{"compound": "Hf2Co2Zn", "space_group": "Immm", "method": "PET-OMat-S (machine-learned potential)", "lowest zone-centre optic mode frequency (negative when imaginary) [cm⁻¹]": 114.7}
{"compound": "ThSi2-type Si2Y", "system": "tin-for-yttrium substitution, 1-in-10 replacement", "method": "MVS", "D(E) averaged from about 0.4 eV below to about 0.4 eV above E_F [states/eV per atom]": 0.411}
{"compound": "GeN8Si3Sn2", "space_group": "No. 8", "system": "oxygen-for-nitrogen substitution (site 1 of 6), 1-in-16 replacement", "method": "PBEsol+D3(BJ)", "remark": "doubtful: it includes the strain energy of another functional's geometry", "energy of substitution [eV]": -0.87}
{"compound": "Ga8P5Sb3", "space_group": "R3", "system": "neutral P vacancy (site 2 of 3), 32-atom cell", "method": "DFT-HSE06", "calculated E_gap (HOMO-LUMO) [eV]": 0.000}
{"compound": "YHf4Ru5", "space_group": "P4/mmm", "system": "(101) surface, 12.7 Å film", "method": "PET-MAD-S 1.6 (machine-learned potential)", "surface energy per unit area [J m⁻²]": 2.82}
{"compound": "IrCoAl2", "space_group": "P4/mmm", "system": "(110) surface, 4.1 Å film", "method": "DFT-HSE06", "remark": "doubtful: it includes the strain energy of another functional's geometry", "surface energy per unit area [J m⁻²]": 2.03}
{"compound": "Si2Ta2Zr", "space_group": "No. 127", "system": "titanium-for-zirconium substitution, 1-in-6 replacement", "method": "r2SCAN+SOC", "energy of substitution [eV]": -0.07}
{"compound": "C3Hf4N3Zr2", "space_group": "No. 25", "method": "DFT-PBEsol", "D(E) averaged from about 0.4 eV below to about 0.4 eV above E_F [states/eV per atom]": 0.245}
{"compound": "ZnTe", "space_group": "F-43m", "measured": "band gap 2.39 eV (2 K)", "method": "B1WC", "calculated maximum bandgap in the neighbourhood of the Fermi energy [eV]": 2.175, "calculated E_gap (HOMO-LUMO) [eV]": 2.175}
{"compound": "AlGaN5Sc3(010)", "space_group": "No. 44", "system": "d_slab = 4.4 Å", "method": "DFT-HSE06", "surface energy per unit area [J m⁻²]": 1.02}
{"compound": "AgInSr6", "space_group": "No. 12", "system": "neutral strontium vacancy (13-fold site), 32-atom host supercell", "method": "optB88-vdW", "D(E) averaged from about 0.4 eV below to about 0.4 eV above E_F [states/eV per atom]": 1.002}
{"compound": "A15 Cr3Ge", "system": "platinum-for-germanium substitution, 1-in-8 replacement", "method": "HSE03", "D(E) averaged from about 0.4 eV below to about 0.4 eV above E_F [states/eV per atom]": 0.577}
{"compound": "BaCd4Pt2", "space_group": "No. 136", "method": "DFT-r2SCAN", "D(E) averaged from about 0.4 eV below to about 0.4 eV above E_F [states/eV per atom]": 0.351}
{"compound": "Cu3SbS4", "space_group": "Pmn21", "method": "DFT (LDA)", "D(E) averaged from about 0.4 eV below to about 0.4 eV above E_F [states/eV per atom]": 0.253}
{"compound": "Ir5W4Zn(110)", "space_group": "No. 123", "system": "d_slab = 7.8 Å", "method": "DFT-HSE06", "D(E) averaged from about 0.2 eV below to about 0.2 eV above E_F [states/eV per atom]": 0.578}
{"compound": "K2Ni4Se3Te", "space_group": "No. 38", "method": "PBEsol+DMFT", "largest paramagnetic-state d-shell local moment at long times [μ_B]": 0.201, "highest instantaneous on-site magnetic moment of the d electrons [μ_B]": 1.035, "mass enhancement factor": 1.673}